DFT results

At the DFT-LDA level, rock salt HfN shows a density of states within about 0.2 eV of the Fermi level of 0.295 states/eV per atom, a mean Fermi velocity of 11.16 10⁵ m/s, a shear modulus (Hill average) of 177.5 GPa, a Young's modulus (Hill average) of 447.0 GPa, an elastic constant C11 of 692.9 GPa and an elastic constant C12 of 117.7 GPa. In the lab, it shows a shear modulus of 174 GPa (rock salt), a Young's modulus of 420 GPa (ceramic, 298 K, stoichiometric, porosity unknown), a C11 of 679 GPa (295 K, neutron scattering) and a C12 of 119 GPa (295 K, neutron scattering).
At the DFT (PBEsol) level, cubic V in Im$\bar{3}$m (+1% uniaxial deformation along [001]) shows a density of states within about 0.2 eV of the Fermi level of 1.712 states/eV per atom, a mean Fermi velocity of 4.078 10⁵ m/s, a Drude plasma energy (mean over directions) of 8.384 eV, a Drude plasma energy (in the basal plane) of 8.411 eV, a Drude plasma energy (along c) of 8.329 eV and a resistivity times mean free path, ρλ (mean over directions) of 3.392 10⁻¹⁶ Ω m². Measurements on unstrained V (Im-3m) find a plasma energy of 4.92 eV (from infrared Drude fit, optical) and a plasma energy of 5.29 eV (from infrared Drude fit, optical).
At the r2SCAN meta-GGA level, TiAl3-type NbGa$_3$ shows a density of states within about 0.2 eV of the Fermi level of 0.138 states/eV per atom, a Drude plasma energy (mean over directions) of 2.144 eV, a Drude plasma energy (in the basal plane) of 2.088 eV, a Drude plasma energy (along c) of 2.253 eV, a resistivity times mean free path, ρλ (mean over directions) of 51.92 10⁻¹⁶ Ω m² and a resistivity times mean free path, ρλ (in the basal plane) of 59.51 10⁻¹⁶ Ω m².
According to r2SCAN meta-GGA, tetragonal ordered W$_{0.5}$Mo$_{0.5}$GeSi in P4mm has a density of states within about 0.2 eV of the Fermi level of 0.097 states/eV per atom, a shear modulus (Hill average) of 177.4 GPa, a Young's modulus (Hill average) of 412.2 GPa, an elastic constant C11 of 394.7 GPa, an elastic constant C12 of 108.7 GPa and an elastic constant C13 of 89.99 GPa.